1. FeGa7(BAs4O16)(AsO4)5 [P1], neutral O vacancy, O-rich: r²SCAN+U E_form 2.55 eV
2. beta-lead(IV) oxide: r2SCAN meta-GGA average volume per atom 14.1 Å^3/atom [observed: volume 13.87 Å³/atom (diffraction)]
3. Th2Pt2Sn [P4/mbm]: r2SCAN meta-GGA magnetic moment per atom 0.00 μB/atom
4. Rb3NbTeS3 [Pnma]: r²SCAN+rVV10 average volume per atom 34.4 Å^3/atom
5. KSc8Zr12C16S2Cl6 [C2/m]: r2SCAN meta-GGA ρ 4.36 g/cc, decomposition energy ΔE_d (compound minus competing phases) 64 meV per atom, cohesive energy (E_coh) 6.58 eV/atom, electronic density of states at the Fermi level N(E_F) 0.13 per eV per atom
6. CaGeN2 [I-42d]: an estimate of Ce³⁺'s light (r²SCAN+U ΔSCF and a learned potential's force constants, scaled to measurement) estimated Ce³⁺ 5d→4f emission energy 2.71 eV
7. Tl3TaO4 [Imm2]: r2SCAN meta-GGA compression modulus 23 GPa
8. La4NiCd(111) surface [F-43m], NM calculation: r2SCAN meta-GGA surface energy 0.85 J/m2
9. Y2Zr5O13 [P1]: r2SCAN meta-GGA ρ 5.81 g/cc, decomposition energy ΔE_d (compound minus competing phases) 7 meV per atom, cohesive energy (E_coh) 7.48 eV/atom
10. AgAsSe(100) surface [Pnma]: r²SCAN+rVV10 surface energy 0.37 J/m2
11. Ti2WRu5B2(311) surface [P4/mbm]: r2SCAN meta-GGA surface energy 3.02 J/m2
12. Nb4C5 [Pm]: r2SCAN meta-GGA ΔH_f -0.29 eV/atom
13. Hg2Cd3SeS4 [I-4m2]: HSE06 hybrid DFT calculated energy band gap 1.04 eV
14. Mn2WAl [Fm-3m]: r2SCAN meta-GGA shear modulus 80 GPa, elastic modulus 204 GPa
15. Ti3BN(10-2) surface [P21/m]: r2SCAN meta-GGA surface energy 2.38 J/m2
16. ZnFe5O9 [P-1]: r²SCAN+U highest magnetic moment on any atom 3.89 μB, saturation magnetization 0.31 T, unsigned degree of spin polarisation at E_F 100 %, E(lowest non-FM order) − E(FM) -179 meV per magnetic atom